Simulation summary

Hf₂ScKO₆ (space group Pmm2) | PBE | ΔH_f -3.1 eV atom⁻¹
Hf₇ZrSi₈ (space group Pmmm) | r2SCAN | average volume per atom 18 Å³ per atom
WMoSe4, sheet | r2SCAN | electron affinity χ 5.3 eV
Hg₄S₃Se (space group P3m1) | PET-MAD-S 1.6 (machine-learned potential) | ΔH_f -0.2 eV atom⁻¹
spinel Ge₃N₄, 6 GPa | PET-MAD-S 1.6 (machine-learned potential) | average volume per atom 10 Å³ per atom
AsTe (space group Fm-3m), uniaxial strain ∥ [111]: +0.8% | PBE+D3 | average volume per atom 26 Å³ per atom
FeMoP₂ (space group P-3m1) | MACE-MPA-0 (machine-learned potential) | ΔH_f -0.5 eV atom⁻¹
In₅Ag₄Au₃ (space group P3m1) | r2SCAN+rVV10 (remark: doubtful: it includes the strain energy of another functional's geometry) | ΔH_f 0.0 eV atom⁻¹
Sn₄AuIn₄Cu (space group C2) | PBEsol | minimum first-shell coordination distance d_min of Au 2.812 Å | first-shell Au bond distance (max.) 2.898 Å
Co₂Al₂WTi (space group C222₁) | AM05 (remark: doubtful: it includes the strain energy of another functional's geometry) | ΔH_f -0.3 eV atom⁻¹
W₂SSe₃ (space group P3m1) | rev-vdW-DF2 | average volume per atom 20 Å³ per atom
wurtzite GaSb | r2SCAN | average volume per atom 29 Å³ per atom
TaLaN₂O (space group Fmmm) | HSE06@PBE | computed min. direct gap 1.886 eV; vs observed: TaLaN2O (alloy, Imma): band gap 2.0 eV (optical measurement)
rutile MgF₂ | PBEsol | density 3.135 g/cm^3 | average distance from each atom to its closest neighbor 1.991 Å | cell parameter a 4.641 Å | c 3.064 Å | average distance from the Mg site to its 6 nearest neighbors 1.999 Å; vs observed: density 3.15 g/cm³ (sellaite, 298 K), a = 4.621, c = 3.05 Å (sellaite, rutile type, 291 K, X-ray diffraction)
Cu₂BaS₃ (space group Cmcm) | PET-OMat-S (machine-learned potential) | Hill-averaged shear modulus G_H 11.26 GPa | Hill-averaged Young's modulus 31.08 GPa | Hill-averaged Poisson ratio 0.380 | longitudinal sound velocity v_l (polycrystalline) 3.491 km/s | transverse acoustic velocity v_T in polycrystalline form 1.538 km/s | Θ_D (elastic) 187.5 K
Cu₄RbTe₃ (space group P4/mmm), ε_biax = +4.5% in the (001) plane, all other strains zero | r2SCAN | average distance from each atom to its closest neighbor 2.793 Å | minimum first-shell coordination distance d_min of Cu 2.616 Å | first-shell Cu bond distance (max.) 3.097 Å
face-centered cubic Pd | PBE | average volume per atom 15 Å³ per atom; vs observed: volume 14.71 Å³/atom (diffraction)
Pb₂K (space group Fd-3m) | PBE | Hill-averaged shear modulus G_H 6.65 GPa | Hill-averaged Young's modulus 18.17 GPa | stiffness matrix element C11 29.14 GPa | stiffness matrix element C12 19.22 GPa | stiffness matrix element C44 8.10 GPa | Hill-averaged Poisson ratio 0.365
ZrTiO4 (space group I-4m2), -2% biaxial strain in the (001) plane | PBE | average volume per atom 13 Å³ per atom
Al₂In₃As₅ (space group Cm) | r2SCAN | average volume per atom 26 Å³ per atom
BCT-ZnO | PBEsol (remark: without LO-TO splitting) | maximum zone-center phonon frequency (no LO-TO splitting) 572 1/cm; vs observed: ZnO (P63mc): highest zone-centre phonon 551.7 cm⁻¹ (single crystal, 10 K, inelastic neutron scattering)
Zr₂HfSiO₈ (space group Amm2) | r2SCAN+rVV10 (remark: doubtful: it includes the strain energy of another functional's geometry) | ΔH_f -3.4 eV atom⁻¹
hcp Ag (space group P63/mmc), -3.6% biaxial strain in the (0001) plane | PBE+D3(BJ) (remark: doubtful) | total energy per atom referenced to zero strain 33.11 meV atom⁻¹
In₄Se₃S (space group P-3m1), 0% unlike-species pairs, P-3m1 ordering | PET-OMAD-S+D3(BJ) (machine-learned potential) | ΔH_f -0.5 eV atom⁻¹